Simulation summary

- A-La<sub>2</sub>O<sub>3</sub>, uniaxial strain ∥ [0001]: -1%: PBE+D3(BJ) atomic volume 16.3 A^3/atom [lab value: unstrained La2O3 (Ia-3): volume 18.62 Å³/atom (diffraction)]
- monoclinic Y<sub>2</sub>GeO<sub>5</sub> (space group C2/c), (100) biaxial strain, ε = +2.4%: DFT (PBEsol) electron band mass 0.46 m_0
- rhombohedral InS (space group R3m): HSE06@PBE calculated VBM–CBM gap 1.31 eV [lab value: InS (Pnnm): band gap 1.9 eV (single crystal, 300 K, optical measurements)]
- CuPt-ordered In<sub>2</sub>AsSb (space group R3m): DFT (PBEsol) atomic volume 31.4 A^3/atom
- tetragonal Sr<sub>2</sub>FePtO<sub>6</sub> (space group P4/mmm): DFT (PBE) atomic volume 12.4 A^3/atom
- trigonal AlGa<sub>3</sub>N<sub>4</sub> (space group P3m1), uniaxial ε_[11-20] = -2.25%, ε<sub>⊥</sub> = 0: DFT (PBEsol) calculated smallest valence-to-conduction band gap at the same k-point 2.304 eV [lab value: AlGa3N4 (alloy, P63mc): band gap 3.95 eV (film, 106 nm, 300 K, spectroscopic ellipsometry)]
- cubic Sr<sub>6</sub>N<sub>2</sub>BiSb (space group Fm-3m): DFT (PBE) (remark: without LO-TO splitting) ω<sub>max</sub>(Γ) 367 1/cm
- hexagonal WN (space group P6<sub>3</sub>/mmc): DFT (PBEsol) atomic volume 10.0 A^3/atom [lab value: WN (P-6m2): volume 10.23 Å³/atom (diffraction)]
- Al2AsSb (space group R3m): PET-OMat-S (machine-learned potential) K<sub>0</sub> 57 GPa
- monoclinic OsRuAs<sub>4</sub> (space group P2/m), uniaxial strain ∥ [001]: +1.5%: DFT (PBE) atomic volume 17.4 A^3/atom
- La2FeAlO6 (space group P4/mmm), at 1.5 GPa: MACE-MPA-0 (machine-learned potential) atomic volume 11.6 A^3/atom
- rhombohedral BiFeO<sub>3</sub> (space group R3c): r2SCAN meta-GGA largest local magnetic moment (spin contribution) 3.747 μ_B [lab value: ordered moment 4.11 μB (rhombohedrally distorted perovskite, single crystal, for Fe)]
- Pb2SbTaO6 (space group P4/mmm), at 8 GPa: LAK atomic volume 13.9 A^3/atom
- cubic Li<sub>3</sub>In (space group Fm-3m): PW91 atomic volume 18.4 A^3/atom
- orthorhombic MnNiGe (space group Pnma): DFT (PBE) calculated VBM–CBM gap 0.00 eV
- MoSSe3V (space group P3m1): PBE+D3(BJ) calculated VBM–CBM gap 0.00 eV
- DyCuNiSb2 (space group P4/nmm): DFT (PBE) lattice parameter a 4.349 Å, c-axis lattice parameter 10.68 Å
- 2H-WS2 (space group P63/mmc): rev-vdW-DF2 ΔE (vs. R-3m phase) -284.7 meV atom⁻¹
- Li4Ti2SiGeO10 (space group P-4m2): DFT (PBEsol) calculated VBM–CBM gap 3.46 eV
- white tin (Sn), +2% biaxial (001) strain at constant perpendicular cell length: DFT (PBEsol) (remark: without LO-TO splitting) ω<sub>max</sub>(Γ) 117 1/cm [lab value: unstrained Sn (beta-Sn, body-centred tetragonal, I41/amd): highest zone-centre phonon 125.1 cm⁻¹ (300 K, Raman scattering)]
- CaSnCd2Se4 (space group C2/m), at 12 GPa: DFT (PBE) atomic volume 21.8 A^3/atom
- HfSnS<sub>2</sub>Se<sub>2</sub>, two-dimensional structure, uniaxial strain ε<sub>yy</sub> = +3%, y in-plane and ⊥ shortest lattice vector: HSE06 hybrid DFT (remark: doubtful) EA 6.01 eV
- orthorhombic MgCdZn<sub>2</sub>O<sub>4</sub> (space group Amm2): DFT (PBE) lattice parameter a 3.355 Å, unit-cell edge length b 7.994 Å, c-axis lattice parameter 8.369 Å, ρ 4.905 g cm⁻³, mean NN distance 2.015 Å, min. O–1NN distance 1.994 Å
- hexagonal NbMoAs<sub>2</sub> (space group P-6m2), under +1.2% shear between [1-100] and [11-20]: PET-OMat-S (machine-learned potential) elastic strain energy 0.447 meV atom⁻¹, shear stress τ 0.748 GPa